Computed values

When trigonal BaMoV2O8 (space group P-3m1) is calculated with GGA-PBEsol (remark: doubtful), the volume per atom is 15.6 A^3/atom.
When CuAu-ordered CuInS2 (space group P-4m2) (-1.6% biaxial strain in the (001) plane) is calculated with PET-OMAD-S (machine-learned potential), the volume per atom is 20.6 A^3/atom. Experimentally, unstrained CuInS2 (I-42d) has a volume of 21.20 Å³/atom (diffraction).